Simulation summary

green phase BaYb2CuO5
functional: HSE06+D3
spin moment of Yb: 0.99 μB
spin moment of Cu: 0.71 μB

YbPO4 (space group I41/amd)
functional: BLYP
spin moment of Yb: 0.79 μB

NaYbS2 (space group R-3m, No. 166)
functional: B3LYP
spin moment of Yb: 0.94 μB

YbP (space group Fm-3m, No. 225)
functional: revTPSS
spin moment of Yb: 0.29 μB
observed: ordered moment 0.79 μB (for Yb)

YbAs (space group Fm-3m, No. 225)
functional: revTPSS
spin moment of Yb: 0.00 μB
observed: ordered moment 0.82 μB (for Yb)

NaYbP2S6 (space group P-1, No. 2)
functional: BEEF-vdW
spin moment of Yb: 0.47 μB

monoclinic KYbW2O8
functional: MS2
spin moment of Yb: 0.95 μB

YbVO4 (space group I4_1/amd, No. 141)
functional: optB86b-vdW
spin moment of Yb: 0.82 μB

Yb2CdS4 (space group Fd-3m)
functional: DFT (PBEsol)
spin moment of Yb: 0.45 μB

LiYbW2O8 (space group P2/c)
functional: r2SCAN+D3
spin moment of Yb: 0.94 μB

Yb2Ti2O7 (space group Fd-3m)
functional: BEEF-vdW
spin moment of Yb: 0.74 μB
observed: ordered moment 0.95 μB (for Yb, at 0.06 K, by neutron diffraction, on a powder)

YbFe2O4 (space group R-3m)
functional: PBE+U
spin moment of Yb: 0.66 μB
spin moment of Fe: 3.72 μB
spin moment of O: 0.16 μB